Calculated properties

DFT (PBEsol) gives GaSb2O4Br [P4/mmm] a cell volume per atom of 14.6 Å³/atom.
r2SCAN+rVV10 predicts that triclinic CoIrSc₈ [No. 2] has a cell volume per atom of 21.1 Å³/atom.
DFT (PBEsol) predicts that Sn7Ge6Si3 [Pm] has a cell volume per atom of 27.0 Å³/atom.
DFT (PBEsol) gives orthorhombic AlAsGa₂Sb₂ [No. 44] a cell volume per atom of 26.6 Å³/atom.
As measured, CoTi2 (Fd-3m) at ambient pressure has a volume of 12.70 Å³/atom (diffraction). HISS gives tetragonal CoTi₂ [No. 139] (at 2 GPa) a cell volume per atom of 14.6 Å³/atom.
Experimentally, NaNO2 (Imm2) has a volume of 13.83 Å³/atom (diffraction). hybrid DFT (HSE06) gives ferroelectric sodium nitrite a cell volume per atom of 13.5 Å³/atom.
PET-OMAD-S (machine-learned potential) gives ScRhAu4 [C2/m] a cell volume per atom of 16.5 Å³/atom.
mBEEF predicts that tetragonal AlGa₂N₃ [No. 119] has a cell volume per atom of 11.0 Å³/atom.
DFT (r2SCAN) predicts that cubic MgPdPtTi [No. 216] has a cell volume per atom of 15.6 Å³/atom.
DFT (PBEsol) predicts that triclinic S₈Sc₃Y [No. 1] has a cell volume per atom of 19.8 Å³/atom.
DFT (PBEsol) gives cubic LiOsSnTa [No. 216] a cell volume per atom of 15.6 Å³/atom.
r2SCAN+rVV10 gives Heusler GeMnPd₂ [No. 225] a cell volume per atom of 14.6 Å³/atom.
DFT (PBEsol) predicts that tetragonal Bi₂KMg₄Sb [No. 123] (+1.6% uniaxial strain along [001]) has a cell volume per atom of 31.0 Å³/atom.
In experiments on Mg2Si (Fm-3m), the volume is 21.22 Å³/atom (diffraction). hybrid DFT (HSE06) gives antifluorite magnesium silicide a cell volume per atom of 21.2 Å³/atom.
r2SCAN+D3(BJ) gives monoclinic Cd₂MgS₂Se₂Zn [No. 6] a cell volume per atom of 24.4 Å³/atom.
MACE-MPA-0 (machine-learned potential) predicts that CrCuTe4 [P2/m] (-1.5% biaxial strain in the (100) plane) has a cell volume per atom of 26.3 Å³/atom.
DFT (r2SCAN) gives hexagonal titanium trialuminide (TiAl₃) [No. 194] a cell volume per atom of 15.6 Å³/atom.
PET-MAD-S 1.6 (machine-learned potential) predicts that orthorhombic CaPt₂Y [No. 38] has a cell volume per atom of 22.4 Å³/atom.
DFT (r2SCAN) predicts that tetragonal CrTi₅ [No. 123] has a cell volume per atom of 16.2 Å³/atom.
DFT (PBEsol) gives monoclinic Al₄In₂N₃P₃ [No. 8] a cell volume per atom of 16.5 Å³/atom.
optPBE-vdW predicts that tetragonal AgBa₄Zn [No. 123] has a cell volume per atom of 43.3 Å³/atom.
DFT (PBEsol) gives orthorhombic Ag₂HgSe₂SiTe₂ [No. 42] a cell volume per atom of 27.8 Å³/atom.
PET-OMat-S (machine-learned potential) predicts that triclinic GaPSeTe₃ [No. 1] has a cell volume per atom of 32.7 Å³/atom.
DFT (r2SCAN) gives CaTiIr2 [P4/mmm] a cell volume per atom of 17.1 Å³/atom.